First-principles data

r2SCAN+rVV10 gives rhombohedral CrP₂Se₆ (R3, no. 146) ((0001) in-plane biaxial strain of -3%) a strain normal to the (0001) plane of 1.639 %.
GGA-PBEsol predicts that rhombohedral RbZn₄P₃ (R3̄m, no. 166) (with the lattice vectors of KZn₄P₃) has a shear modulus (Hill average) of 36.97 GPa, a Young's modulus (Hill average) of 93.12 GPa, an elastic constant C11 of 133.8 GPa, an elastic constant C12 of 45.89 GPa and an elastic constant C13 of 32.06 GPa.
rev-vdW-DF2 gives MgAgZn2Te4 (Ama2) (remark: doubtful: it includes the strain energy of another functional's geometry) a formation energy of -0.4 eV/atom.
LAK gives Co4SSe3 (Pmn21) a density of states within about 0.4 eV of the Fermi level of 0.502 states/eV per atom.
r²SCAN gives hexagonal NbMnAs (P6̄2m, no. 189) (remark: not the ground state; doubtful) a formation energy of -0.5 eV/atom.
r2SCAN+D3(BJ) predicts that C4S6 (P21/c) (-3% biaxial strain in the (010) plane) (remark: doubtful) has a mean electron effective mass of 1.62 m_e.
r²SCAN predicts that trigonal RuGe₄ (P3₁21, no. 152) has a density of states within about 0.4 eV of the Fermi level of 0.399 states/eV per atom, a shear modulus (Hill average) of 43.59 GPa, a Young's modulus (Hill average) of 115.6 GPa, an elastic constant C11 of 151.3 GPa, an elastic constant C12 of 90.72 GPa and an elastic constant C13 of 76.62 GPa.
rev-vdW-DF2 predicts that orthorhombic SnO (Pca2₁, no. 29) (+3% [100] uniaxial strain) has a calculated smallest direct gap of 1.925 eV. Measurements on unstrained SnO (P4/nmm) find a smallest direct gap of 2.27 eV.
HSE predicts that hexagonal ZnTe (P6₃mc, no. 186) ((112̄0) in-plane biaxial strain of +1.5%) has a volume of 30 Å³/atom. When unstrained ZnTe (P63mc) is measured, the volume is 27.59 Å³/atom (diffraction).
PBEsol+SOC gives hexagonal DyCu₃B₂ (P6/mmm, no. 191) a largest spin moment on one atom of 4.635 μB and a largest orbital moment on one atom, in size of 2.514 μB.
optB88-vdW gives hexagonal Sn (P6₃/mmc, no. 194) an elastic Debye temperature of 194.5 K. Experimentally, Sn (metallic, I41/amd) has a Debye temperature of 200 K.
r²SCAN predicts that scheelite-type LuVO4 (I41/a) (+1.6% biaxial strain in the (001) plane) has a calculated band gap of 2.9 eV. When unstrained LuVO4 (I41/amd) is measured, the band gap is 3.79 eV (normal-incidence reflectance maximum).
r²SCAN predicts that rhombohedral CdZnTe₂ (R3m, no. 160) ((0001) in-plane biaxial strain of -3%) has a calculated band gap of 1.2 eV.
PBEsol+SOC predicts that monoclinic TiTaO₄ (P2/c, no. 13) has a density of states within about 0.4 eV of the Fermi level of 0.419 states/eV per atom, a largest spin moment on one atom of 0.768 μB and a largest orbital moment on one atom, in size of 0.021 μB.
LDA gives triclinic V₃Se₄ (P1̄, no. 2) (+1.5% [001] uniaxial strain) a net magnetic moment of 0.0 μB/atom.
optB88-vdW predicts that orthorhombic NbIrCo₂ (Amm2, no. 38) (-1% [010] uniaxial strain) has a density of states within about 0.2 eV of the Fermi level of 0.821 states/eV per atom.
HSE gives gamma-MoC (P-6m2) a density of states within about 0.2 eV of the Fermi level of 0.153 states/eV per atom, a mean Fermi velocity of 6.433 10⁵ m/s, a shear modulus (Hill average) of 276.9 GPa, a Young's modulus (Hill average) of 672.2 GPa, an elastic constant C11 of 694.6 GPa and an elastic constant C12 of 236.6 GPa.
GGA-PBEsol gives Mn4VFeGe2N2 (I422) (remark: doubtful) a formation energy of -0.4 eV/atom.
HISS predicts that rhombohedral ScAuSe₂ (R3̄m, no. 166) has a calculated band gap of 1.8 eV.
r²SCAN predicts that paramontroseite VO₂ (+2% [001] uniaxial strain) has a net magnetic moment of 0.3 μB/atom.
GGA-PBEsol predicts that C3Si (Pmma) (+1.5% biaxial strain in the (001) plane) has a calculated band gap of 0.5 eV.
GGA-PBEsol gives Au8Ag2InGa (P2/m) a volume of 17 Å³/atom.
r2SCAN+rVV10 predicts that C3H6CrN2O6 (P21/m) (at 0.5 GPa) (remark: doubtful: two programs disagree under rVV10) has a lattice constant a of 7.384 Å, a shortest distance from Cr to its first shell of neighbours of 1.561 Å and a longest distance from Cr to its first shell of neighbours of 1.561 Å.
r²SCAN predicts that rhombohedral CoPtCu₅ (R3m, no. 160) ((0001) in-plane biaxial strain of +1.2%) (remark: doubtful) has an energy relative to the unstrained cell of 4.164 meV/atom.
r²SCAN predicts that monoclinic SrY₂Te₄ (P2/m, no. 10) has a hole mass (harmonic mean over directions) of 0.373 m_e, a shear modulus (Hill average) of 21.20 GPa, a Young's modulus (Hill average) of 52.35 GPa, a Poisson's ratio (Hill average) of 0.234 and a longitudinal speed of sound in a polycrystal of 3.513 km/s.
r²SCAN gives monoclinic Ir₃Ni₄ (C2/m, no. 12) a volume of 12 Å³/atom.
r²SCAN gives AuAlTe2 (I-42d) an elastic constant C13 of 47.55 GPa, an elastic constant C33 of 72.11 GPa, an elastic constant C44 of 27.93 GPa, a Poisson's ratio (Hill average) of 0.334, a longitudinal speed of sound in a polycrystal of 3.551 km/s and a transverse speed of sound in a polycrystal of 1.772 km/s.
GGA-PBEsol predicts that tetragonal CuPN₂ (I4̄2d, no. 122) ((001) in-plane biaxial strain of +2.4%) has a volume of 10 Å³/atom.
GGA-PBEsol gives cubic RbFeCl₃ (Pm3̄m, no. 221) (-1.5% [001] uniaxial strain) a largest spin moment on one atom of 3.214 μB, an energy relative to the unstrained cell of 0.847 meV/atom and a uniaxial stress, positive in tension of -0.859 GPa. Experimentally, unstrained RbFeCl3 (P63/mmc) has an ordered moment of 2 μB (for Fe, 1.6 K, neutron powder diffraction).
AM05 predicts that Sc2Cu6Ge (C2/m) (+3% uniaxial strain along [100], other dimensions held) has a density of states within about 0.2 eV of the Fermi level of 0.561 states/eV per atom.
HSE03 gives Hf3Cr2In3 (Immm) (remark: not the ground state) a density of states within about 0.2 eV of the Fermi level of 0.597 states/eV per atom, a spin polarisation near the Fermi level of -10.57 % and a largest spin moment on one atom of 3.673 μB.
DD-r2SCANH predicts that tetragonal SrPbZn₂Cl₈ (I4̄, no. 82) has a calculated band gap of 6.7 eV.